formula & space group & case & method & result & measured \\
\hline
Cu2GaS3 & Cc & - & r²SCAN+rVV10 & volume 18.0 Å³ per atom & - \\
La3YO6 & R-3 & - & r2SCAN & elongation of the equilibrium shape 1; flatness of the equilibrium shape 1.04; share of the equilibrium shape on its main form of face 40 %; mean surface energy of the equilibrium shape 1.01 J/m²; formation energy of a 5 nm particle -3.583 eV per atom; sphericity of the equilibrium shape 0.93 & - \\
Al8Ca3IrO16 & Cm & - & HSE06 & calculated band gap 3.20 eV & - \\
As2CeCu2Li & P-3m1 & - & r2SCAN & formation energy -0.83 eV per atom & - \\
CaIn2P2 (10-10) surface & P63/mmc & - & r2SCAN & work function 3.44 eV & - \\
Sc5As2 & C2/c & - & r2SCAN & largest atomic moment 0.23 μB; magnetisation 0.11 T; size of the spin polarisation at Fermi level 4 %; lead of parallel spins over the best other order 7 meV per magnetic atom & - \\
Pb3SnTe4 & R-3m & - & HSE06+D3 & volume 32.1 Å³ per atom & - \\
Ca7Ge16O40Zn & Cm & - & r²SCANh & magnetic moment 0.00 μB per atom & - \\
AlC8Zr7 & Fm-3m & spin-restricted & r2SCAN & calculated band gap 0.00 eV & - \\
CsSCN (caesium thiocyanate) & Pnma & - & r²SCAN+rVV10 & volume 25.4 Å³ per atom & volume = 26.31 Å³/atom (diffraction) \\
ordered AlSb0.25As0.75 & P-43m & - & G₀W₀@r²SCAN (with r²SCAN's spin-orbit coupling added) & calculated least direct gap by G0W0 with spin-orbit coupling 1.57 eV; calculated excess of the least direct gap over the band gap by G0W0 with spin-orbit coupling 0.00 eV & - \\
Ba7Ga32MgO56 & C2 & - & HSE06 & calculated band gap 4.05 eV & - \\
C16Ta9Zr7 & P-1 & - & r2SCAN & magnetic moment 0.00 μB per atom & - \\
BiCuGeY2 (30-38) surface & P63/mmc & - & r2SCAN & surface energy 1.16 J/m² & - \\
coesite (SiO2) & C2/c & - & fully quasi-harmonic phonons in HSE06 (with r²SCAN's k-mesh correction) & mean linear thermal expansion at 300 K in the full quasi-harmonic approximation by HSE06 0.1 10⁻⁶/K & SiO2 (amorphous): linear thermal expansion coefficient = 0.5 10⁻⁶/K (300 K) \\
NiPdSb6 (0 0 1) surface & C2/m & spin-restricted & r²SCAN+rVV10 & surface energy 0.73 J/m² & - \\